First-principles data

Crystal; Symmetry; System; Functional; Remark; Result; expt.
orthorhombic NiPt₃; Pmmm, no. 47; (110)-oriented surface, 8.8 Å thick layer; WC; -; "electronic density of states near the Fermi level (within about 0.2 eV) 1.794 states/eV per atom; electron spin polarization in an energy window around EF -30.47 %; largest local spin magnetic moment μ_spin 0.837 μ_B"; -
hexagonal AlFe₃; P6₃/mmc, no. 194; (0001)-oriented surface, 10.3 Å thick layer; r2SCAN; -; "nearest-neighbor distance averaged over all atoms 2.508 Å; film thickness measured between the outermost atomic centers 8.840 Å; minimum atomic pair distance r_min 2.448 Å"; -
cubic Sr; Im3̄m, no. 229; -; PBEsol; -; volume per atom 51.1 Å^3/atom; Sr (Fm-3m): volume 56.32 Å³/atom (diffraction)
triclinic Al₄BGaP₆; P1, no. 1; neutral missing P atom (site 4 of 6), 24-atom supercell, referenced to the pure elements; WC; doubtful: it includes the strain energy of another functional's geometry; E_f 3.25 eV; -